Calculated properties

* calcium gallate (CaGa2O4) in Pna21, orthorhombic: DFT-PBEsol calculated smallest valence-to-conduction band separation at the same k-point 3.08 eV
* neodymium hexaboride (NdB6) in Pm-3m, cubic: vdW-DF3-opt2 cell parameter a 4.118 Å [observed: a = 4.126 Å (CaB6 type, single crystal, X-ray diffraction)]
* bismuth telluroiodide (BiTeI) in P3m1, trigonal: r²SCAN+D3 (remark: of the electrons alone, at long wavelengths) refractive index 3.22, Δn 0.781
* antimony sulfobromide (SbSBr) in Pnma, orthorhombic: DFT-PBE enthalpy of formation -0.45 eV atom⁻¹
* AlB2-type terbium diboride: BLYP V/N 12.7 Å3/atom [observed: volume 12.20 Å³/atom (diffraction)]
* SrMg3SiN4 in I41/a, tetragonal: B3LYP enthalpy of formation -1.12 eV atom⁻¹
* stibnite Sb2S3 in Pnma: DFT (LDA) ε(0) 77.5 [observed: static permittivity 15 (stibnite, in the basal plane, 298 K, at 1 kHz)]
* zirconium nickel tin half-Heusler: vdW-DF-cx cell parameter a 6.080 Å [observed: a = 6.108 Å (laboratory powder XRD)]
* CaWO4 in I41/a: optB86b-vdW enthalpy of formation -2.83 eV atom⁻¹ [observed: formation enthalpy -392.5 kcal/mol (298 K)]
* mixed-valence perovskite CsAuBr3: DFT-r2SCAN energy required to separate the solid into free neutral atoms 2.66 eV atom⁻¹
* cubic Laves phase LaRh2: LAK magnetization M 0.00 μB per atom
* CoTiO3 in R-3: MS2 (remark: in its own antiferromagnetic order) magnetization M 0.00 μB per atom